Formula & Symmetry & Case & Theory & Remark & Result & measured \\
\hline
HfSeTa & P4/nmm, No. 129 & neutral Se_i, 24-site supercell, all Δμ = 0 relative to the elemental phases & TM & doubtful: it includes the strain energy of another functional's geometry & formation enthalpy 2.44 eV & - \\
Ge & P42/mnm & - & r2SCAN & - & V/N 26.0 A^3/atom & Ge (Fd-3m): volume 22.63 Å³/atom (diffraction) \\
L12 TiIr3 & Pm-3m & Nb substituting for Ti, 1 in 8 & PBEsol & - & length of lattice vector a 3.840 Å; average nearest-neighbor distance at the 12-coordinate dopant site 2.726 Å; ΔV_atom/V_atom 0.499 % & - \\
MgCd3Te4 & Pmm2 & - & r2SCAN & - & length of lattice vector a 4.629 Å; unit-cell parameter b 9.243 Å; lattice parameter c 6.521 Å & - \\
Li4Os4Pb3SnV4 & P-43m, No. 215 & - & r2SCAN & - & hole effective mass (harmonic mean over directions) 0.545 m₀; LiVOsSn–LiVOsPb mixing energy (F-43m endmembers as reference) -0.511 meV/atom & - \\
Cd2K2Rb2SiSn & Amm2, No. 38 & - & PET-OMat-S (machine-learned potential) & - & incompressibility 13 GPa & - \\
CsScTe2 & Cmcm & - & PBEsol & - & calculated band gap 0.71 eV & - \\
AsPb3Zr5 & P63/mcm, No. 193 & Sb_As, substituted fraction x = 1/4 & PET-MAD-S 1.6 (machine-learned potential) & - & substitution energy 1.54 eV & - \\